With r²SCAN, we obtain for CoNi4Si10 (space group I4/m) (at 10 GPa) a V/N of 12 Å3/atom. With PBEsol, we obtain for CdHgS2 (space group P3m1) (-2.4% biaxial strain in the (10-10) plane) a V/N of 25 Å3/atom. With BLYP, we obtain for AgBGe (space group P6_3/mmc, hexagonal) (remark: doubtful: it relaxed to a cell whose proportions differ from the given one's by over 8%) a V/N of 17 Å3/atom. Calculations on Ca2TiSnO6 (space group P4/mmm, tetragonal) with rigid-ion Morse (force field) yield a V/N of 12 Å3/atom. Calculations on cubic CaVO3 (space group Pm-3m, cubic) with PET-OMat-S (machine-learned potential) yield a V/N of 11 Å3/atom. Calculations on CsCl-type RuAl (at 6 GPa) with r²SCAN yield a V/N of 13 Å3/atom. When RuAl (Pm-3m) at ambient pressure is measured, the volume is 13.39 Å³/atom (diffraction). With PBE, we obtain for β-FeB (space group Pnma, orthorhombic) a V/N of 8 Å3/atom. As measured, FeB (Pnma) has a volume of 8.23 Å³/atom (300 K, diffraction). Calculations on rock-salt YSe (space group Fm-3m) (at 2 GPa) with vdW-DF-cx yield a V/N of 23 Å3/atom. Experimentally, YSe (Fm-3m) at ambient pressure has a volume of 23.76 Å³/atom (diffraction). Calculations on InGaAlP3 (space group P3m1, trigonal) with PBE yield a V/N of 23 Å3/atom. Calculations on TaWMoP3 (space group P3m1, trigonal) with PET-OMAD-S (machine-learned potential) yield a V/N of 15 Å3/atom. With PBEsol, we obtain for Cs2InSbBr6 (space group Fm-3m) (-1% biaxial strain in the (111) plane) a V/N of 38 Å3/atom. With PBEsol, we obtain for In2GaN3 (space group P3m1) a V/N of 14 Å3/atom.